r2SCAN meta-GGA predicts that Ti3BeC in No. 221 has a volume of 13.8 Å³ per atom.

r2SCAN meta-GGA predicts that Th3O4NH in No. 119 has a volume of 14.7 Å³ per atom.

r2SCAN meta-GGA gives Mn4Fe4Co7Si5 in No. 160 a volume of 11.0 Å³ per atom.

r²SCAN+U+rVV10 gives perovskite YTiO3 in Pnma a volume of 11.5 Å³ per atom. As measured, it has a volume of 11.55 Å³/atom (293 K, diffraction).

r2SCAN meta-GGA predicts that YRhPtSi2 in P4/nmm has a volume of 16.8 Å³ per atom.

DFT (PBEsol) predicts that TcRhGeAs in No. 26 has a volume of 14.9 Å³ per atom.

r2SCAN meta-GGA gives Os6GaB3 in P-6m2 (no spin) a volume of 11.8 Å³ per atom.

r2SCAN meta-GGA predicts that CsPdF4 in No. 74 has a volume of 17.5 Å³ per atom.

DFT (PBE) predicts that RbSn2IrS6 in C2/m has a volume of 29.1 Å³ per atom.

r2SCAN meta-GGA gives Mn6PtAu2 in No. 69 a volume of 15.4 Å³ per atom.

r²SCAN+U+rVV10 gives Cs2CoMnCl6 in P-3m1 a volume of 27.1 Å³ per atom.

r²SCAN+U+rVV10 predicts that VBr3 in No. 12 has a volume of 27.7 Å³ per atom.

r2SCAN meta-GGA gives LuIrSe3 in No. 62 a volume of 20.9 Å³ per atom.

r2SCAN meta-GGA gives LiHgMoO4 in P-1 a volume of 16.0 Å³ per atom.

r2SCAN meta-GGA predicts that Ca2PF in No. 62 has a volume of 23.3 Å³ per atom.

DFT (PBE) predicts that Ba3IrN3 in No. 176 has a volume of 23.0 Å³ per atom.

r2SCAN meta-GGA predicts that Ni3GeTe2 in No. 194 has a volume of 18.8 Å³ per atom.

DFT (PBE) predicts that CeTa2O6 in No. 12 has a volume of 14.3 Å³ per atom.

r2SCAN meta-GGA predicts that Sr2MnTcO6 in No. 148 has a volume of 11.6 Å³ per atom.

r2SCAN meta-GGA gives PuH3 in No. 139 a volume of 9.3 Å³ per atom.

r2SCAN meta-GGA gives LaScS3 in No. 62 a volume of 22.9 Å³ per atom.

r2SCAN meta-GGA gives Rh2BeAl in No. 123 a volume of 11.9 Å³ per atom.

r²SCAN+rVV10 predicts that NiTiF6 in R-3 has a volume of 11.9 Å³ per atom.

vdW-DF3-opt2 predicts that AgBiSCl2 in No. 63 has a volume of 23.8 Å³ per atom. In experiments on it, the volume is 24.02 Å³/atom (diffraction).